* BaTiAu4Al4 in P4mm: DFT-PBE mean atomic volume 20.6 A^3/atom
* hexagonal Zr4Al3 in P6/mmm, (0001)-plane biaxial strain: -2.4%: PW91 N(E) within ~0.2 eV of EF 0.559 states/eV per atom
* cubic Cu3Zn3P4 in P-43m: DFT (LDA) calculated bandgap 0.00 eV
* ZrGeSiO6 in P2: rSCAN (remark: doubtful: it includes the strain energy of another functional's geometry) E_f -2.68 eV atom⁻¹
* trigonal LiMgAlF6 in P312: DFT-PBE E_f -3.38 eV atom⁻¹
* In3GaN2As2 in R3m: SevenNet-l3i5 (machine-learned potential) frequency of the lowest Γ-point optical mode (negative values denote imaginary frequencies) 20.33 1/cm
* trigonal CoAgSn2 in P-3m1: DFT-PBE stiffness matrix element C13 56.63 GPa, stiffness matrix element C33 130.2 GPa, stiffness matrix element C44 41.24 GPa, Hill-averaged Poisson ratio 0.322, longitudinal sound velocity vl (polycrystalline) 3.853 km s⁻¹, transverse sound velocity vt of the polycrystalline aggregate 1.974 km s⁻¹
* rhombohedral MgZnSn2O6 in R3: MACE-MPA-0+D3(BJ) (machine-learned potential) frequency of the lowest Γ-point optical mode (negative values denote imaginary frequencies) 123.1 1/cm
* trigonal PbBrI in P3m1: GW (G0W0 from LDA) calculated lowest direct bandgap 3.438 eV
* orthorhombic Ti3MoAl8 in Amm2, uniaxial strain ∥ [100]: +1.5%: DFT-r2SCAN N(E) within ~0.4 eV of EF 0.499 states/eV per atom, strain energy 1.753 meV/atom, σ_uniaxial (tensile > 0) 2.516 GPa
* MgSiO3 in R3c: rigid-ion Morse (force field) stiffness matrix element C44 77.30 GPa, Hill-averaged Poisson ratio 0.305, longitudinal sound velocity vl (polycrystalline) 9.421 km s⁻¹, transverse sound velocity vt of the polycrystalline aggregate 4.990 km s⁻¹, Debye characteristic temperature from elastic data 801.4 K [measured: MgSiO3 (Pbca): Poisson's ratio = 0.215 (295 K, Voigt-Reuss-Hill average of measured elastic constants); MgSiO3 (bridgmanite, Pnma): longitudinal speed of sound = 10.94 km/s; MgSiO3 (enstatite, Pbca): Debye temperature = 719 K; MgSiO3 (perovskite, Pnma): transverse speed of sound = 6.58 km/s (298 K)]
* zinc-blende GaAs in F-43m: DFT (LDA) calculated bandgap 0.00 eV [measured: band gap = 1.4 eV (cubic, 298 K)]
* tetragonal Pb2CuZnO4 in P4/mmm, at the lattice parameters of Pb2CuCdO4: rev-vdW-DF2 N(E) within ~0.2 eV of EF 0.099 states/eV per atom
* ScGaN2 in R-3m: DFT-PBE crystallographic density Dx 5.586 g cm⁻³, average distance from each atom to its closest neighbor 2.186 Å, a 3.137 Å, lattice parameter c 14.93 Å, average of the 6 shortest interatomic distances from the Ga site 2.174 Å
* monoclinic PdPtNi2Si4 in Pm, uniaxial strain ∥ [010]: +1.5%: DFT-r2SCAN a 5.350 Å, b lattice parameter 3.494 Å, lattice parameter c 5.805 Å, crystallographic density Dx 8.131 g cm⁻³, average distance from each atom to its closest neighbor 2.345 Å, d_min(Si–first shell) 2.337 Å
* monoclinic InGaAl2O6 in Cm, (100)-plane biaxial strain: +1.5%: DFT-PBEsol (remark: doubtful) mh* (harmonic average over directions) 3.040 m0
* hexagonal MoReSe4 in P-6m2: rev-vdW-DF2 mean atomic volume 20.2 A^3/atom
* SnReSTe3 in P3m1: rev-vdW-DF2 E_f 0.02 eV atom⁻¹
* monoclinic zirconium(IV) chloride in P2/c, (001)-plane biaxial strain: -1.2%: PBE+D3(BJ) frequency of the lowest Γ-point optical mode (negative values denote imaginary frequencies) 46.76 1/cm, relative permittivity εr (electronic contribution, averaged over directions) 3.438, zero-frequency electronic refractive index (directional average) 1.854
* orthorhombic Li3Ag2F5 in Immm: PBEsol+D3(BJ) (remark: doubtful: it includes the strain energy of another functional's geometry) E_f -2.32 eV atom⁻¹
* trigonal PbSi5C6 in P3m1: PET-MAD-S 1.6 (machine-learned potential) Voigt–Reuss–Hill shear modulus 136.3 GPa, Young's modulus (Voigt–Reuss–Hill average) 328.0 GPa, stiffness matrix element C11 393.8 GPa, stiffness matrix element C12 100.1 GPa, stiffness matrix element C13 62.76 GPa, stiffness matrix element C33 418.4 GPa
* PdSbI in Pca21, -1.5% biaxial strain in the (001) plane: PBE+D3(BJ) a 6.539 Å, b lattice parameter 6.734 Å, lattice parameter c 6.767 Å, crystallographic density Dx 7.915 g cm⁻³, average distance from each atom to its closest neighbor 2.709 Å, d_min(I–first shell) 2.815 Å
* tetragonal PZT 50/50 in P4mm: DFT-PBEsol energy difference ΔE with respect to the P4/mmm phase -41.98 meV/atom
* TiAs in P63/mmc, +2% biaxial strain in the (0001) plane, other dimensions held: PET-OMat-S (machine-learned potential) strain energy 10.51 meV/atom, average in-plane normal stress (+ tensile, − compressive) 4.642 GPa
* orthorhombic Pb3Si5 in Pmm2, uniaxial strain ∥ [100]: +1%: DFT-r2SCAN mean atomic volume 27.0 A^3/atom
* rhombohedral Mg3InAlO6 in R3m: DFT-r2SCAN calculated bandgap 2.15 eV
* WMoS2Se2, sheet, +3.2% uniaxial strain along a shortest lattice vector: PET-MAD-S 1.6+D3(BJ) (machine-learned potential) (remark: without LO-TO splitting) highest optical phonon frequency at Γ 395 1/cm
* cubic Cu4NH in P-43m: SevenNet-l3i5 (machine-learned potential) (remark: doubtful: the cell is unstable against strain in DFT) stiffness matrix element C11 126.1 GPa, stiffness matrix element C12 103.3 GPa, stiffness matrix element C44 -16.21 GPa
* In3GaN4 in P3m1, +1.6% uniaxial strain along [0001]: PET-OMat-S (machine-learned potential) strain energy 2.348 meV/atom, σ_uniaxial (tensile > 0) 3.223 GPa
* hexagonal LiMg2 in P6_3/mmc, uniaxial strain ∥ [0001]: -2%: DFT-PBE a 3.160 Å, lattice parameter c 14.82 Å, crystallographic density Dx 1.440 g cm⁻³, average distance from each atom to its closest neighbor 3.022 Å, d_min(Li–first shell) 3.022 Å, first-shell Li bond distance (max.) 3.160 Å
* hexagonal WSSe in P-6m2: PBE+D3(BJ) a 3.214 Å, lattice parameter c 12.46 Å, crystallographic density Dx 8.780 g cm⁻³, average distance from each atom to its closest neighbor 2.473 Å
* PtInSn in I-4m2: WC (remark: doubtful: it includes the strain energy of another functional's geometry) configurational energy (Pmmn ordering taken as zero) -10.12 meV/atom